Calculated properties

Within MACE-MPA-0 (machine-learned potential), AlBiFe2O6 (space group R3, #146) (+0.75% uniaxial strain along [0001]) is found to have a volume of 12 Å³/atom.
Within PBE, B1 RbF is found to have a mean electron mass of 0.48 m_e.
Experimentally, Mg2Pb (Fm-3m) at ambient pressure has a volume of 26.62 Å³/atom (diffraction). Within PET-OMat-S (machine-learned potential), antifluorite Mg2Pb (at 2 GPa) is found to have a volume of 26 Å³/atom.
Na5FeF8 (space group R-3m, #166) was studied in r2SCAN, where its largest spin moment on one atom equals 4.290 μB.
Ti2Ta2Ir5Ni (space group P4mm, #99) was studied in r2SCAN (remark: doubtful: it includes the strain energy of another functional's geometry), where its energy of formation equals -0.6 eV/atom.
Within LDA, Mn2FeSSe2 (space group P3m1, #156) is found to have a density of states within about 0.2 eV of the Fermi level of 0.844 states/eV per atom, a spin polarisation near the Fermi level of -17.12 % and a largest spin moment on one atom of 3.559 μB.
Within WC, cubic PbTiO3 (space group Pm-3m) is found to have a computed smallest direct gap of 1.577 eV.
Within LDA, La2RuAlO6 (space group I4/m, #87) (-1% biaxial strain in the (001) plane) is found to have a density of states within about 0.2 eV of the Fermi level of 0.460 states/eV per atom, a spin polarisation near the Fermi level of -70.77 % and a largest spin moment on one atom of 0.697 μB.
Within rSCAN, PbSiGe2 (space group P-4m2, #115) (-0.5% biaxial strain in the (001) plane) is found to have a density of states within about 0.2 eV of the Fermi level of 0.057 states/eV per atom.
As measured, SrTaNO2 (perovskite, I4/mcm) has a band gap of 2.2 eV. SrTaNO2 (space group Ama2, #40) was studied in AM05, where its computed smallest direct gap equals 1.294 eV.
Within PBE+D3(BJ), BiSbS3 (space group C2/m) is found to have a mean distance from the S site to its first shell of neighbours of 2.766 Å.
In the lab, AlN (hexagonal, P63mc) shows a density of 3.25 g/cm³ (293 K). AlN (space group Pa-3, #205) was studied in PBEsol, where its density equals 3.400 g/cm³, its mean distance to the nearest neighbour equals 1.832 Å, its lattice constant a equals 5.430 Å and its mean distance from the N site to its 4 nearest neighbours equals 1.933 Å.
Within HSE06, Na2SO4-V is found to have a computed band gap of 7.0 eV.
In experiments on unstrained In2Se3 (R-3m), the volume is 27.85 Å³/atom (diffraction). Within PBE+D3(BJ), beta-In2Se3 (space group R-3m, #166) (-1.5% biaxial strain in the (0001) plane) is found to have a volume of 24 Å³/atom.
AlPO4 (space group I-4) (+2.4% uniaxial strain along [110], other dimensions held) was studied in GLLB-SC, where its mean electron mass equals 0.61 m_e.
Within LDA, HfZrO4 (space group Pmmn, #59) (+1% uniaxial strain along [100]) is found to have a lattice constant a of 3.580 Å, a lattice constant b of 3.525 Å, a lattice constant c of 10.18 Å, a density of 8.628 g/cm³, a mean distance to the nearest neighbour of 2.063 Å and a shortest distance from Zr to its first shell of neighbours of 2.064 Å.